Computed values

Crystal & Space group & Case & Method & Remark & Result & measured \\
\hline
InGa$_3$N$_4$ & Amm2, #38 & biaxially strained by -0.5% in the (010) plane & GLLB-SC & - & hole effective mass (harmonic mean over directions) 0.376 m₀ & - \\
Hf$_2$SSe$_2$Te & P3m1, #156 & - & PBE+D3(BJ) & - & mean atomic volume 25 Å3/atom & - \\
MnFe$_5$Ni$_6$ & P4/mmm, #123 & - & MACE-MPA-0 (machine-learned potential) & - & mean atomic volume 11 Å3/atom & - \\
AlTaW$_2$Mo$_4$ & R$\bar{3}$m, #166 & - & PET-OMat-S (machine-learned potential) & - & incompressibility 230 GPa & - \\
VAg$_3$ & Pm$\bar{3}$m, #221 & under uniaxial strain of +1% in the [111] direction & DFT-PBE & - & mean atomic volume 18 Å3/atom & - \\
Mg2SSe & Cm & - & PET-OMAD-S (machine-learned potential) & - & E$_{form}$ -1.3 eV/atom & - \\
W2PtNi & Pmmm & - & RPBE & doubtful: it includes the strain energy of another functional's geometry & E$_{form}$ 0.0 eV/atom & - \\
CoNi$_4$Si$_{10}$ & R$\bar{3}$m, #166 & - & PET-OMat-S (machine-learned potential) & - & modulus of rigidity (Hill average) 44.66 GPa; isotropic Young's modulus in the Voigt–Reuss–Hill (VRH) scheme 121.5 GPa; elastic stiffness c11 211.1 GPa; elastic stiffness c12 115.7 GPa; elastic stiffness c13 107.5 GPa; elastic stiffness c33 218.9 GPa & - \\
Ca2In2O5 & Pmm2 & - & DFT (r2SCAN) & - & transverse elastic wave velocity in the polycrystal 2.706 km s⁻¹; Debye temperature from elastic constants 362.7 K & - \\
AlBNP & P3m1, #156 & - & rev-vdW-DF2 & - & lattice parameter a 3.024 angstrom; c-axis lattice parameter 13.67 angstrom; crystallographic density D$_x$ 2.539 g/cm^3; mean distance to the closest neighbouring atom 1.886 angstrom & - \\
KLiTa2O6 & R3 & -1.2% biaxial strain in the (0001) plane & DFT-PBE & - & mean atomic volume 13 Å3/atom & - \\
Ag$_3$Cu$_2$CoSn$_2$ & R3m, #160 & - & DFT-PBEsol & - & mean atomic volume 16 Å3/atom & - \\
Pb$_3$ZrNb$_2$O$_9$ & P4mm, #99 & - & DFT-PBEsol & - & crystallographic density D$_x$ 8.465 g/cm^3; mean distance to the closest neighbouring atom 2.144 angstrom; lattice parameter a 4.079 angstrom; c-axis lattice parameter 12.29 angstrom & - \\
Zr$_{10}$AlGaSn$_6$ & P$\bar{3}$1m, #162 & - & DFT-PBEsol & - & E$_{form}$ -0.7 eV/atom & - \\
GaB$_3$N$_2$Sb$_2$ & Pmm2, #25 & - & rVV10 & - & density of states within about 0.2 eV of the Fermi energy 0.107 states/eV per atom & - \\
CrGaBr$_6$ & - & isolated sheet & DFT-PBEsol & - & electron affinity χ 4.8 eV & - \\
SiSe2 & Ibam & - & r²SCAN+D3(BJ) & - & mean atomic volume 28 Å3/atom & volume 28.28 Å³/atom (diffraction) \\
pyrite-type CdS2 & Pa-3 & - & HSE06@PBE & - & calculated band gap E$_g$ 2.1 eV & - \\
C1 Hf5 Mo1 N5 & P3m1 & at 8 GPa & DFT-PBE & - & mean atomic volume 11 Å3/atom & - \\
moschelite (HgI) & - & uniaxial ε_[100] = +1.5%, ε$_⊥$ = 0 & MACE-MPA-0+D3(BJ) (machine-learned potential) & - & strain energy E$_s$ 0.397 meV/atom; σ (uniaxial, tension positive) 0.232 GPa & - \\
Cu2O & Pn-3m & -0.75% biaxial strain in the (001) plane & HSE06+D3(BJ) & - & calculated lowest direct bandgap 2.043 eV & unstrained Cu2O (cuprite, Pn-3m): band gap 2.2 eV \\
W3MoO12 & P4/mmm & - & SevenNet-0 (machine-learned potential) & - & mean atomic volume 14 Å3/atom & - \\
Ba$_2$ZrHfO$_6$ & P4/mmm, #123 & lattice parameters set to Ba$_2$ZrTiO$_6$ values & DFT-PBE & doubtful & hole effective mass (harmonic mean over directions) 1.166 m₀ & - \\
wurtzite CuI & - & - & PBE+D3(BJ) & - & incompressibility 46 GPa & CuI (F-43m): bulk modulus 36.6 GPa (powder, high-pressure neutron diffraction) \\